GaInP2 (space group #65) by r2SCAN+D3(BJ) (remark: without LO-TO splitting) => highest zone-center phonon 386 cm-1 [measured: GaInP2 (alloy, F-43m): highest zone-centre phonon 372 cm⁻¹ (infrared transmission)]
LaCo2B2 (space group I4/mmm), -3% biaxial strain in the (001) plane by BEEF-vdW (remark: without LO-TO splitting) => highest zone-center phonon 609 cm-1
GaO4ScZn (space group #160) by PBEsol (remark: without LO-TO splitting) => highest zone-center phonon 647 cm-1
AgCaCuSi2 (space group #119), at 1.5 GPa by HSE06 (remark: without LO-TO splitting) => highest zone-center phonon 453 cm-1
AsSbZn (space group #156) by PET-OMAD-S (machine-learned potential) (remark: without LO-TO splitting) => highest zone-center phonon 158 cm-1
In2TaTi3 (space group #123), at 7.5 GPa by HSE06 (remark: without LO-TO splitting) => highest zone-center phonon 274 cm-1
MgSe3Te2Zn4 (space group #8) by PET-OMAD-S (machine-learned potential) (remark: without LO-TO splitting) => highest zone-center phonon 293 cm-1
Ca2CdTe5Zn2 (space group #119) by r2SCAN+D4 (remark: without LO-TO splitting) => highest zone-center phonon 248 cm-1